Computed values

SrO (P63/mmc, No. 194), +1% (11-20) biaxial strain; TASK; calculated smallest direct gap 4.989 eV [observed: SrO (Fm-3m): smallest direct gap 5.79 eV (at X, at an unstated temperature, by optical measurements, on a single crystal)]
C4H4GaI3N2 (P-1, No. 2), under biaxial strain of +1.6% in the (001) plane, other dimensions fixed; LDA; calculated smallest direct gap 2.159 eV
CdSbSe2Cl (C2/m, No. 12), same cell size and shape as CdSbS2Cl; SOGGA; calculated smallest direct gap 1.372 eV
HgCdSeTe (P3m1); PBEsol0; calculated smallest direct gap 0.868 eV
Cd3ZnSSe3 (P3m1), +1.5% uniaxial strain along [1-100], other dimensions held; OFR2; calculated smallest direct gap 0.681 eV
Zn2SiO4 (I4/mmm, No. 139); GGA-PBEsol; calculated smallest direct gap 2.314 eV [observed: Zn2SiO4 (willemite, R-3): band gap 5.4 eV]
In5AlAs2P4 (P1), +1% biaxial strain in the (010) plane, other dimensions held; HSE; calculated smallest direct gap 1.356 eV; hole mass (harmonic mean over directions) 0.224 m_e; energy relative to the unstrained cell 2.436 meV/atom; mean in-plane stress, positive in tension 1.496 GPa
MnPtO3 (R-3, No. 148); HSE; calculated smallest direct gap 2.817 eV; largest spin moment on one atom 4.523 μB
CuTeBiSe (R3m, No. 160); GGA-PBEsol; calculated smallest direct gap 0.753 eV
anatase TiO2 (I41/amd); optB88-vdW; calculated smallest direct gap 2.352 eV [observed: smallest direct gap 3.98 eV (anatase, experiment quoted from earlier work)]
pyrite-type PtP2; r²SCAN; calculated smallest direct gap 1.747 eV
MgCu2SiS4 (Pmn21); LDA; calculated smallest direct gap 1.636 eV [observed: band gap 3.2 eV (powder, UV/Vis/NIR diffuse reflectance)]
LaYO3 (Imma, No. 74); B1WC; calculated smallest direct gap 5.085 eV
GaInAl2N4 (C2/m, No. 12), -1.5% [001] uniaxial strain; WC; calculated smallest direct gap 2.060 eV
S (P3221, No. 154); GW (G₀W₀@r2SCAN); calculated smallest direct gap 4.202 eV
C8H10N14O4 (P-1, No. 2), +2% (001) biaxial strain; OFR2; calculated smallest direct gap 2.246 eV